First-principles data

crystal & space group & case & theory & computed minimum direct band gap [eV] & experiment \\
\hline
chalcopyrite BeSiN2 & I-42d & -1.2% uniaxial strain along [001] & PBE0@PBE & 5.364 & - \\
perovskite barium zirconium trisulfide & Pnma & - & HSE & 1.598 & band gap = 1.81 eV (distorted perovskite, ceramic, 300 K, photoluminescence) \\
SrGaSiH & P3m1 & - & GW (G0W0@LDA) & 1.536 & - \\
Pb$_2$GaSbO$_6$ & P4/mmm & biaxially strained by +2% in the (100) plane, cell otherwise fixed & GGA-PBEsol & 0.597 & - \\
zircon (ZrSiO$_4$) & - & biaxially strained by +3% in the (100) plane, cell otherwise fixed & GGA-PBE & 4.477 & - \\
Mo2SSe2Te & P3m1 & -2.25% uniaxial strain along [0001], other dimensions held & GW (G0W0@PBE) & 1.180 & - \\
GaAl$_2$Sb$_2$As & P3m1 & (10$\bar{1}$0) plane strained biaxially by +3% & r²SCAN & 0.232 & - \\
tetragonal germanium oxide & - & - & GLLB-SC & 3.443 & band gap = 4.68 eV (rutile) \\
CsAu$_3$Se$_2$ & P$\bar{3}$m1 & - & HSE06@PBE & 3.105 & - \\
ordered Sn$_{0.1}$Si$_{0.9}$ & I$\bar{4}$m2 & - & HSEsol & 0.775 & - \\
ordered Ge$_{0.5}$Si$_{0.5}$O$_2$ & C222$_1$ & +1% axial strain in the [001] direction & HSE06@PBE & 6.322 & - \\
SnSiGe2 & I-42d & -3% biaxial strain in the (001) plane & HSE06@PBE & 1.150 & - \\
ordered Mo$_{0.5}$W$_{0.5}$S$_2$ & P$\bar{6}$m2 & (0001) plane strained biaxially by +2% & PBE+D3(BJ) & 1.328 & unstrained Mo0.5W0.5S2 (alloy, 2H, P63/mmc): smallest direct gap = 1.94 eV (80 K, reflectance spectroscopy) \\
chalcopyrite magnesium silicon nitride & I$\bar{4}$2d & -1.5% axial strain in the [110] direction & PBE+D3(BJ) & 3.782 & MgSiN2 (Pna21): smallest direct gap = 6.35 eV (film, optical transmittance) \\
LiAu7O4 & C2/m & - & PBE+D4 & 0.414 & - \\
ordered Al$_{0.5}$Ga$_{0.5}$N & P4/mmm & - & PBE+D3 & 2.088 & - \\
CdI2-type hafnium(IV) selenide & - & - & HSE & 2.167 & smallest direct gap = 2.02 eV (1T, reflectivity) \\
SiSSe & P3m1 & - & GW (G0W0@PBE) & 2.296 & - \\
molybdenum(IV) telluride & - & 2D slab & RPBE & 1.010 & - \\
InAlO$_3$ & R32 & (11$\bar{2}$0) plane strained biaxially by -2.25% & HSE06@PBE & 4.302 & - \\
ferroelectric sodium nitrite & - & - & PBE0 & 5.319 & optical gap = 3.14 eV (293 K) \\
LiZnN & F-43m & +0.8% biaxial strain in the (110) plane & GGA-PBE & 0.637 & unstrained LiZnN (F-43m): band gap = 1.98 eV (photoacoustic spectroscopy) \\
wurtzite zinc monoxide & - & (11$\bar{2}$0) plane strained biaxially by -3% & HSE06@PBE & 2.470 & unstrained ZnO (hexagonal, P63mc): band gap = 3.3 eV \\
SnSiO$_3$ & Amm2 & - & GGA-PBEsol & 2.427 & - \\
H$_2$CdO$_2$ & P$\bar{3}$m1 & biaxially strained by +1% in the (0001) plane, cell otherwise fixed & GW (G0W0@PBE) & 3.937 & - \\
Cs2Ge2Cl3Br3 & Cm & at 0.5 GPa & HSE06@PBE & 1.103 & - \\
HgCdS2 & P3m1 & on the lattice of HgZnS2 & HSE06@PBE & 1.372 & - \\
Al$_3$P$_2$As & P3m1 & - & revPBE+D3(BJ) & 2.578 & - \\
GaAlBN3 & P3m1 & at 8 GPa & HSE06@PBE & 4.805 & - \\
Zn$_6$WTeN$_8$ & Pm & - & LAK & 2.019 & - \\
Ba2BiTaO6 & I4/m & +1.2% uniaxial strain along [001] & r²SCAN & 3.091 & Ba2BiTaO6 (R-3): band gap = 3.2 eV (film, 40 nm, optical absorption) \\
zircon-type YAsO4 & I41/amd & +0.8% uniaxial strain along [100] & PBE0@PBE & 6.389 & - \\